Simulation summary

r2SCAN predicts that PtSr₂O₄ (P6̄2m, #189) has a volume per atom of 13.8 A^3/atom.
LDA predicts that platinum (Pt) (P6₃/mmc, #194) has a volume per atom of 14.8 A^3/atom. Measurements on Pt (Fm-3m) find a volume of 15.09 Å³/atom (diffraction).
r2SCAN+rVV10 predicts that Cu₃Y₃Sb₄ (I4̄3d, #220) has a volume per atom of 21.6 A^3/atom.
HSE06 predicts that CuInS2 (Pna21) has a volume per atom of 21.6 A^3/atom. As measured, CuInS2 (I-42d) has a volume of 21.04 Å³/atom (diffraction).
r2SCAN gives KSr₄GdYAlB₆O₁₈ (P1, #1) a volume per atom of 12.0 A^3/atom.
r2SCAN predicts that Bi₂BaO₆ (P3̄1m, #162) has a volume per atom of 17.5 A^3/atom.
r2SCAN+rVV10 gives BiLi₇S₂ (C2/m, #12) a volume per atom of 16.9 A^3/atom.
r2SCAN gives InPd₂Ni₂La₅ (P2/m, #10) a volume per atom of 25.2 A^3/atom.
r2SCAN predicts that Sr2CeRuO6 (P21/c) has a volume per atom of 14.1 A^3/atom.
r2SCAN gives Ag₃Ga₂As₃O₁₂ (Ia3̄d, #230) a volume per atom of 11.8 A^3/atom.
r2SCAN gives Na₇O₆P (P2₁3, #198) a volume per atom of 13.2 A^3/atom.
r2SCAN predicts that BaGe (P21/c) has a volume per atom of 32.9 A^3/atom. Experiment gives BaGe (Cmcm) a volume of 32.45 Å³/atom (diffraction).